formula & space group & system & experimental value & functional & remark & volume [Å³ per atom] \\
\hline
rhombohedral CsGeI$_{3}$ & - & under biaxial strain of -1% in the (11$\bar{2}$0) plane & unstrained CsGeI3 (R3m): volume 42.79 Å³/atom (293 K, diffraction) & PBEsol & - & 40.9 \\
Ga$_{2}$AlN$_{3}$ & No. 156 & P3m1 ordered phase, 33% dissimilar pairs & - & LDA & - & 10.8 \\
ordered Ga$_{0.75}$In$_{0.25}$Sb & No. 160 & - & - & WC & - & 30.6 \\
Sc2Cd2CP2 & P-6m2 & - & - & PBE & - & 19.5 \\
CdMnTe$_{2}$ & No. 123 & - & - & PBEsol & not the ground state & 25.3 \\
ordered InP$_{0.5}$As$_{0.5}$ & No. 115 & at p = 1 GPa & - & PBEsol & - & 26.2 \\
AuAg$_{3}$In$_{2}$ & No. 187 & - & - & MACE-MPA-0 (machine-learned potential) & - & 19.8 \\
Mo$_{5}$Ge$_{3}$ & No. 140 & - & - & r²SCAN & - & 15.0 \\
Ni2Bi3 & P-3m1 & - & - & PBE & - & 23.2 \\
InBr$_{3}$ & No. 14 & - & InBr3 (C2/m): volume 30.33 Å³/atom (diffraction) & r²SCAN+D3(BJ) & - & 34.3 \\
Ni$_{2}$CuSn & No. 225 & -1.2% uniaxial strain parallel to [111] & unstrained Ni2CuSn (Fm-3m): volume 13.05 Å³/atom (diffraction) & PET-MAD-S 1.6 (machine-learned potential) & - & 12.9 \\
GaAl$_{2}$BN$_{4}$ & No. 187 & at p = 1 GPa & - & MACE-MPA-0+D3(BJ) (machine-learned potential) & doubtful: it relaxed to a cell whose proportions differ from the given one's by over 8% & 10.6 \\
HfW$_{2}$GeO$_{8}$ & No. 123 & - & - & SevenNet-l3i5 (machine-learned potential) & - & 10.5 \\
Zr$_{2}$TiN$_{3}$ & No. 164 & under biaxial strain of -1.5% in the (0001) plane & - & MACE-MPA-0 (machine-learned potential) & - & 11.2 \\
LiInO$_{2}$ & No. 187 & at 4 GPa, starting from the P$\bar{6}$m2 structure & - & WC & - & 12.2 \\
Fe$_{2}$PtNi$_{9}$ & No. 123 & - & - & PET-OMat-S (machine-learned potential) & - & 11.4 \\
BaCaMg$_{2}$O$_{4}$ & No. 123 & - & - & PBE & - & 14.6 \\
DyLaNi2C4 & Amm2 & +1.2% biaxial strain in the (001) plane & - & PBEsol & - & 12.8 \\
MnCoNi & No. 156 & under biaxial strain of -1.5% in the (0001) plane & - & MEAM (force field) & - & 11.2 \\
ordered In$_{0.75}$Al$_{0.25}$N & No. 166 & - & - & PBEsol & - & 11.5 \\
ZrVS$_{2}$Se$_{2}$ & No. 164 & - & - & PBE+D3(BJ) & - & 20.0 \\
Ga3AlO6 & Cm & -1% uniaxial strain along [010] & - & PET-MAD-S 1.6+D3(BJ) (machine-learned potential) & - & 10.0 \\
inverse Heusler Mn$_{2}$CoAl & - & - & - & PBEsol & doubtful & 11.2 \\
BaMn2SnO6 & P4/mmm & - & - & SevenNet-l3i5 (machine-learned potential) & - & 12.2 \\
HfSiC$_{2}$ & No. 156 & - & - & PBE & - & 13.4 \\
Sr$_{2}$HfZrO$_{6}$ & No. 225 & - & - & PBEsol & - & 14.0 \\
Ta2O3Se & P3m1 & - & - & PBE+D3(BJ) & - & 14.3 \\
PbGe$_{2}$Se$_{3}$ & No. 71 & - & - & PBEsol & - & 23.9 \\
Heusler Ni$_{2}$MnSn & No. 225 & - & volume 13.91 Å³/atom (diffraction) & PBEsol & - & 13.2 \\
TaVCN & No. 160 & - & - & PET-MAD-S 1.6 (machine-learned potential) & - & 10.0 \\
ordered Ge$_{0.25}$Si$_{0.75}$ & No. 156 & -0.8% uniaxial strain parallel to [0001] & - & PBEsol & - & 20.6 \\
TaW & No. 67 & - & - & MACE-MPA-0 (machine-learned potential) & - & 17.1 \\